{"compound": "MnCo₃Pt₂Pd₂", "space_group": "#47", "method": "MACE-MPA-0 (machine-learned potential)", "shear modulus (Hill average) [GPa]": 80.59, "Young's modulus (Hill average) [GPa]": 209.3, "Poisson's ratio (Hill average)": 0.299, "longitudinal speed of sound in a polycrystal [km/s]": 4.714, "transverse speed of sound in a polycrystal [km/s]": 2.526, "elastic Debye temperature [K]": 350.9}
{"compound": "SnGe₃Se₄", "space_group": "#6", "system": "biaxially strained by -3% in the (001) plane", "method": "rev-vdW-DF2", "lattice constant a [Å]": 4.284, "lattice constant b [Å]": 3.844, "lattice constant c [Å]": 11.37, "density [g/cm³]": 5.786, "mean distance to the nearest neighbour [Å]": 2.610, "shortest distance from Sn to its first shell of neighbours [Å]": 2.788}
{"compound": "Sc2GaN3", "space_group": "Immm", "method": "r²SCAN", "theoretical band gap [eV]": 1.3}
{"compound": "In₂GaAlS₆", "space_group": "#187", "method": "PW91", "mean electron effective mass [electron masses]": 0.10}
{"compound": "Sn4Te3Se", "space_group": "R3m", "system": "on the lattice of Ge4Te3Se", "method": "GGA-PBE", "theoretical band gap [eV]": 0.0}
{"compound": "InGaS₂", "system": "two-dimensional crystal, under an in-plane biaxial strain of +1.5%", "method": "HSE06@PBE", "theoretical smallest direct gap [eV]": 2.744}
{"compound": "CsGaTe2", "space_group": "C2/c", "system": "-3% biaxial strain in the (010) plane", "method": "GGA-PBEsol", "lattice constant a [Å]": 11.48, "lattice constant b [Å]": 12.19, "lattice constant c [Å]": 17.32, "density [g/cm³]": 5.091, "mean distance to the nearest neighbour [Å]": 2.885, "shortest distance from Ga to its first shell of neighbours [Å]": 2.597}
{"compound": "TaBGe₂", "space_group": "#156", "method": "GGA-PBEsol", "remark": "without LO-TO splitting", "highest zone-center phonon frequency [cm⁻¹]": 555}
{"compound": "Zn₂SnGeO₆", "space_group": "#146", "system": "biaxially strained by +1.6% in the (0001) plane", "method": "GGA-PBEsol", "volume [Å³ per atom]": 11}
{"compound": "quartz-type GaAsO₄", "experimental value": "formation enthalpy -240.6 kcal/mol (298 K)", "method": "r²SCAN", "remark": "doubtful: it includes the strain energy of another functional's geometry", "formation energy [eV per atom]": -1.7}
{"compound": "Au₂In", "space_group": "#194", "method": "optB88-vdW", "density of states within about 0.2 eV of the Fermi level [states/eV per atom]": 0.247}
{"compound": "CsGaS₂-mC16", "system": "uniaxial [010] strain of +0.5%", "method": "GGA-PBE", "energy relative to the unstrained cell [meV/atom]": -0.001, "uniaxial stress, positive in tension [GPa]": 0.073}
{"compound": "Ge3Si3N8", "space_group": "C2", "system": "+2% biaxial strain in the (010) plane", "method": "GGA-PBE", "mean in-plane stress, positive in tension [GPa]": 6.222}
{"compound": "Fe₅Ge₂Si", "space_group": "#55", "method": "GGA-PBE", "formation energy [eV per atom]": -0.1}
{"compound": "LiAg₃Cl₄", "space_group": "#12", "method": "GGA-PBE", "shortest distance from Li to its first shell of neighbours [Å]": 2.654, "longest distance from Li to its first shell of neighbours [Å]": 2.680}
{"compound": "Li2TaSbO6", "space_group": "R3", "system": "+0.5% biaxial strain in the (0001) plane", "method": "PET-OMAD-S (machine-learned potential)", "volume [Å³ per atom]": 11}
{"compound": "SrHfAs₆", "space_group": "#8", "method": "PET-MAD-S 1.6 (machine-learned potential)", "volume [Å³ per atom]": 23}
{"compound": "SrPt₂", "space_group": "#227", "method": "r²SCAN", "density of states within about 0.2 eV of the Fermi level [states/eV per atom]": 0.611, "shear modulus (Hill average) [GPa]": 53.66, "Young's modulus (Hill average) [GPa]": 141.2, "elastic constant C11 [GPa]": 186.3, "elastic constant C12 [GPa]": 98.74, "elastic constant C44 [GPa]": 61.49}
{"compound": "hcp Rh", "experimental value": "Rh (Fm-3m): volume 13.75 Å³/atom (diffraction)", "method": "GGA-PBE", "volume [Å³ per atom]": 14}
{"compound": "InSc₂AlO₆", "space_group": "#146", "system": "ε_biax = +1.5% in the (0001) plane, all other strains zero", "method": "GGA-PBE", "theoretical band gap [eV]": 3.6}
{"compound": "CuAu-I ordered InGaAs₂", "method": "r²SCAN", "lowest optical phonon at the zone centre (negative if imaginary) [cm⁻¹]": 63.20}
{"compound": "Ru2Cl5Br", "space_group": "Amm2", "system": "-3% biaxial strain in the (001) plane", "method": "PBE+D3(BJ)", "remark": "doubtful", "energy relative to the unstrained cell [meV/atom]": 11.40}
{"compound": "PbSiS₄", "space_group": "#82", "method": "GGA-PBEsol", "hole mass (harmonic mean over directions) [m_e]": 0.613, "shear modulus (Hill average) [GPa]": 9.52, "Young's modulus (Hill average) [GPa]": 23.76, "elastic constant C11 [GPa]": 28.43, "elastic constant C12 [GPa]": 0.76}
{"compound": "K₂TeO₃", "space_group": "#147", "system": "biaxially strained by -3% in the (0001) plane", "method": "GGA-PBEsol", "remark": "without LO-TO splitting", "highest zone-center phonon frequency [cm⁻¹]": 758}